Compound	Symmetry	Functional	Result	experiment
AgAu2Sn2	Immm	DFT-r2SCAN	intensity reflection coefficient at 450 nm 78 %; intensity reflection coefficient at 550 nm 78 %; intensity reflection coefficient at 633 nm 80 %; intensity reflection coefficient at 650 nm 80 %	-
Ti₆O₂N	Pnnm	DFT-r2SCAN	worst-axis ρ_0λ 35.3 ×10⁻¹⁶ Ω m²	-
InTi₂Hf₃	Cmmm	DFT-r2SCAN	magnetization M 0.00 μ_B/atom	-
Tl2PdF5	P4/mmm	DFT-r2SCAN	formation energy per atom -1.76 eV per atom	-
FeNa₂S₂	Ibam	DFT-r2SCAN	n-type DOS effective mass 8.5 m_e; CB effective density of states at 300 K 6.2e+20 cm^-3; spacing of the two lowest conduction bands in the spin channel of the CBM 0.00 eV; hole effective mass 6.7 m_e; hole DOS mass m_dh 12 m_e; effective density of states at the valence band edge at 300 K 1e+21 cm^-3	-
Sr2CaAlO	P4/mmm	r2SCAN+rVV10	elastic modulus c11 73.9 GPa; elastic modulus c12 23.8 GPa; elastic modulus c13 34.5 GPa; elastic modulus c33 92.4 GPa; elastic modulus c44 40.2 GPa; elastic modulus c66 31.9 GPa	-
La₂SbP	R3̄m	r2SCAN+rVV10	bulk modulus K 66 GPa	-
Zn₂NaK₃F₉	P3̄m1	DFT-HSE06	calculated E_g (one spin channel) 8.08 eV	-
Co₃HfB₂	P6/mmm	DFT-r2SCAN	mean atomic volume 10.0 A^3/atom	volume = 10.27 Å³/atom (diffraction)
CaSnS₃O₁₂	R3c	DFT-r2SCAN	slope of E_g versus pressure 208 meV/GPa; calculated change in band gap per unit volumetric strain -13.0 eV; calculated a_V (lowest direct gap) -13.0 eV; bulk modulus of elasticity 62.2 GPa	-
La3Ru2Ge4	C2/m	DFT-r2SCAN	elastic modulus c46 12.6 GPa	-
Ga₃FeBa	Pm3̄m	DFT-r2SCAN	shear modulus G 44.4 GPa; elastic modulus 108 GPa; Poisson's ratio ν 0.21; mass density 6.29 g/cm^3; bulk modulus of elasticity 62.3 GPa; universal elastic anisotropy (A_U) 1.4	-